At the hybrid DFT (HSE06) level, CdAlSbS (I212121) shows a theoretical minimum vertical gap between the valence and conduction bands of 1.62 eV, a theoretical band gap including spin-orbit coupling of 1.36 eV, a D_calc of 4.52 g cm⁻³ and an E_hull (compound itself excluded from the hull) of 64 meV atom⁻¹.

At the hybrid DFT (HSE06) level, wurtzite GaN (P63mc) shows a theoretical minimum vertical gap between the valence and conduction bands of 3.21 eV. When it is measured, the band gap is 3.5 eV (wurtzite).

At the r2SCAN+U level, Na₂SrMnV₂O₈ (P2₁/c, No. 14) shows a theoretical minimum vertical gap between the valence and conduction bands of 2.39 eV.

According to hybrid DFT (HSE06), ZnInAsS (R3m, No. 160) has a theoretical minimum vertical gap between the valence and conduction bands of 0.92 eV and a theoretical band gap including spin-orbit coupling of 0.79 eV.

At the hybrid DFT (HSE06) level, GaAl3N4 (Pm) shows a theoretical minimum vertical gap between the valence and conduction bands of 4.95 eV, a theoretical band gap including spin-orbit coupling of 4.95 eV, a D_calc of 4.04 g cm⁻³ and an E_hull (compound itself excluded from the hull) of 4 meV atom⁻¹. Experimentally, Al0.75Ga0.25N (alloy, wurtzite, P63mc) has a band gap of 5.25 eV (film, 300 K, deep-UV photoluminescence). Experimentally, GaAl3N4 (alloy, P63mc) has a band gap of 5.2 eV (film, doped, 295 K, photoluminescence).

At the hybrid DFT (HSE06) level, BaAl₂Te₂Se₂ (Cccm, No. 66) shows a theoretical minimum vertical gap between the valence and conduction bands of 3.38 eV and a theoretical band gap including spin-orbit coupling of 2.78 eV.

According to hybrid DFT (HSE06), Ca2(CN2)F2 (P-3m1) has a theoretical minimum vertical gap between the valence and conduction bands of 5.35 eV, a D_calc of 2.63 g cm⁻³ and an E_hull (compound itself excluded from the hull) of 10 meV atom⁻¹.

At the hybrid DFT (HSE06) level, niobium dioxyfluoride (NbO₂F) (Cc, No. 9) shows a theoretical minimum vertical gap between the valence and conduction bands of 4.19 eV. Experimentally, NbO2F (alloy, Pm-3m) has a band gap of 3.1 eV (diffuse reflectance).

At the hybrid DFT (HSE06) level, NaLaTiO4 (P4/nmm) shows a theoretical minimum vertical gap between the valence and conduction bands of 4.37 eV, a theoretical band gap including spin-orbit coupling of 4.25 eV, a D_calc of 4.94 g cm⁻³ and an E_hull (compound itself excluded from the hull) of 16 meV atom⁻¹.

At the hybrid DFT (HSE06) level, Cu₂CdSnSe₃S (Cm, No. 8) shows a theoretical minimum vertical gap between the valence and conduction bands of 0.82 eV, a D_calc of 5.43 g cm⁻³ and an E_hull (compound itself excluded from the hull) of 3 meV atom⁻¹.

According to DFT (r2SCAN), KAsClF₃ (Pbca, No. 61) has a theoretical minimum vertical gap between the valence and conduction bands of 5.19 eV.

According to hybrid DFT (HSE06), AgCrP₂Se₆ (C2, No. 5) has a theoretical minimum vertical gap between the valence and conduction bands of 1.58 eV.

At the hybrid DFT (HSE06) level, Cu2GaBO4 (I-4) shows a theoretical minimum vertical gap between the valence and conduction bands of 1.71 eV and a theoretical band gap including spin-orbit coupling of 1.51 eV.

According to hybrid DFT (HSE06), orthorhombic Y₂TiO₅ (Pnma, No. 62) has a theoretical minimum vertical gap between the valence and conduction bands of 5.33 eV.

At the hybrid DFT (HSE06) level, Sr₂MgZr₃O₉ (P4/mmm, No. 123) shows a theoretical minimum vertical gap between the valence and conduction bands of 3.97 eV and a theoretical band gap including spin-orbit coupling of 3.54 eV.

At the hybrid DFT (HSE06) level, Ti₃SnO₇ (P2₁/m, No. 11) shows a theoretical minimum vertical gap between the valence and conduction bands of 2.70 eV and a theoretical band gap including spin-orbit coupling of 2.53 eV.

According to hybrid DFT (HSE06), PbZrO3 (Amm2) has a theoretical minimum vertical gap between the valence and conduction bands of 3.99 eV.

According to PBE0, Al2SnO5 (Cmcm) has a theoretical minimum vertical gap between the valence and conduction bands of 6.06 eV, a theoretical band gap including spin-orbit coupling of 5.94 eV, a D_calc of 4.81 g cm⁻³ and an E_hull (compound itself excluded from the hull) of 87 meV atom⁻¹.

According to hybrid DFT (HSE06), inverse spinel magnesium gallate (P4₁22, No. 91) has a theoretical minimum vertical gap between the valence and conduction bands of 4.90 eV, a theoretical band gap including spin-orbit coupling of 4.76 eV, a D_calc of 5.35 g cm⁻³ and an E_hull (compound itself excluded from the hull) of -42 meV atom⁻¹. Experiment gives MgGa2O4 (spinel, Fd-3m) a density of 5.298 g/cm³ (X-ray density).

At the hybrid DFT (HSE06) level, HgZn3S4 (P-43m) shows a theoretical minimum vertical gap between the valence and conduction bands of 2.44 eV.

At the hybrid DFT (HSE06) level, LaZn₂PN₄ (I4̄2m, No. 121) shows a theoretical minimum vertical gap between the valence and conduction bands of 3.76 eV and a theoretical band gap including spin-orbit coupling of 3.21 eV.

According to DFT (r2SCAN), indium monotelluride (InTe) (P6₃/mmc, No. 194) has a theoretical minimum vertical gap between the valence and conduction bands of 0.88 eV. Experimentally, InTe (P63/mmc) has a band gap of 2.1 eV (film, 1 layer, scanning tunnelling spectroscopy).

At the hybrid DFT (HSE06) level, Ca3MgTe4 (Cmmm) shows a theoretical minimum vertical gap between the valence and conduction bands of 2.43 eV, a theoretical band gap including spin-orbit coupling of 1.92 eV, a D_calc of 4.40 g cm⁻³ and an E_hull (compound itself excluded from the hull) of 39 meV atom⁻¹.

At the PBE0 level, Ba₂CoZr₃F₂₀ (P1, No. 1) shows a theoretical minimum vertical gap between the valence and conduction bands of 3.75 eV, a D_calc of 4.14 g cm⁻³ and an E_hull (compound itself excluded from the hull) of 46 meV atom⁻¹.

According to HSEsol, CaSb₂Te₄ (R3̄m, No. 166) has a theoretical minimum vertical gap between the valence and conduction bands of 0.77 eV, a theoretical band gap including spin-orbit coupling of 0.41 eV, a D_calc of 5.91 g cm⁻³ and an E_hull (compound itself excluded from the hull) of 43 meV atom⁻¹.

At the hybrid DFT (HSE06) level, Na2ZnGeS4 (I-4) shows a theoretical minimum vertical gap between the valence and conduction bands of 3.65 eV.

At the hybrid DFT (HSE06) level, Sr₄RuO₆ (R3̄c, No. 167) shows a theoretical minimum vertical gap between the valence and conduction bands of 1.94 eV.

At the hybrid DFT (HSE06) level, NaAsF6 (R-3) shows a theoretical minimum vertical gap between the valence and conduction bands of 8.41 eV.

According to hybrid DFT (HSE06), BaHfN₂ (P4/nmm, No. 129) has a theoretical minimum vertical gap between the valence and conduction bands of 2.27 eV and a theoretical band gap including spin-orbit coupling of 2.16 eV. Measurements on it find a smallest direct gap of 2.18 eV (298 K, diffuse reflectance) and a band gap of 2.17 eV (polycrystal, optical absorption edge).

At the hybrid DFT (HSE06) level, montroydite (mercuric oxide) (Pnma, No. 62) shows a theoretical minimum vertical gap between the valence and conduction bands of 2.88 eV and a theoretical band gap including spin-orbit coupling of 2.41 eV. When it is measured, the band gap is 1.9 eV (montroydite).

According to hybrid DFT (HSE06), RhSbS (P2₁3, No. 198) has a theoretical minimum vertical gap between the valence and conduction bands of 1.84 eV, a D_calc of 7.78 g cm⁻³ and an E_hull (compound itself excluded from the hull) of -134 meV atom⁻¹. Experimentally, it has a density of 7.79 g/cm³ (pyrite type, 298 K, ordered, X-ray density).

According to hybrid DFT (HSE06), Tl₂Ag₂GeTe₄ (Ibam, No. 72) has a theoretical minimum vertical gap between the valence and conduction bands of 0.80 eV and a theoretical band gap including spin-orbit coupling of 0.18 eV.